First-principles data

Br1 N1 Y1 in C2/m, monoclinic by r2SCAN+rVV10 → volume 21 Å³/atom
Lu1 Tl2 in I4/mmm, tetragonal by r²SCAN → volume 27 Å³/atom
RbOH·2H2O in I4mm by r²SCAN → volume 10 Å³/atom
Cl2 O4 U1 Zr1 in Amm2, orthorhombic by r2SCAN+rVV10 → volume 18 Å³/atom
La1 Ni5 P3 in Cmcm, orthorhombic by r2SCAN+rVV10 → volume 13 Å³/atom; vs experimental value: volume 13.62 Å³/atom (diffraction)
Cs3 Fe2 Mn4 Sb6 in C2/m, monoclinic by r²SCAN → volume 31 Å³/atom
ordered Cs1.5Li1.5As in R-3m, rhombohedral by r2SCAN+rVV10 → volume 33 Å³/atom
LiCoFe4O8 in R3m by r2SCAN+U → volume 10 Å³/atom
As2Te in P-3m1 by r2SCAN+rVV10 → volume 27 Å³/atom
Br1 Cu1 in P6422, hexagonal by rev-vdW-DF2 → volume 21 Å³/atom; vs experimental value: Br1 Cu1 (F-43m): volume 23.03 Å³/atom (diffraction)
I1 P1 Sr2 in R-3m, rhombohedral by r2SCAN+rVV10 → volume 34 Å³/atom
Li2PdSn in F-43m by r²SCAN → volume 16 Å³/atom
F4 Re1 in I4/mmm, tetragonal by r2SCAN+rVV10 → volume 12 Å³/atom
Mg1 Pt2 Sm2 in P4/mbm, tetragonal by r²SCAN → volume 23 Å³/atom
Mg1 Mn1 Rh2 in P4/mmm, tetragonal by r²SCAN → volume 14 Å³/atom
B1 Be1 Zr1 in P-6m2, hexagonal, non-spin-polarized by r²SCAN → volume 12 Å³/atom
Ag5 Mg4 Na1 in P4/m, tetragonal, non-spin-polarized by r²SCAN → volume 19 Å³/atom
Co1 Mn3 Sb2 in R3m, rhombohedral by r²SCAN → volume 18 Å³/atom
Ca3 O6 Pt1 Sr1 in R-3c, rhombohedral by r²SCAN → volume 13 Å³/atom
V4ReGaC4 in P-6m2 by r²SCAN → volume 10 Å³/atom
As4 Ca1 Na1 Ni4 in P4/mmm, tetragonal by r2SCAN+rVV10 → volume 16 Å³/atom
Ba2 Mn1 O6 Te1 in Fm-3m, cubic by r2SCAN+U → volume 14 Å³/atom; vs experimental value: volume 13.84 Å³/atom (100 K, diffraction)
La1 Zn6 Zr2 in P6/mmm, hexagonal by GGA-PBE → volume 19 Å³/atom
CdIn4P4Se in R3m by HSEsol → volume 26 Å³/atom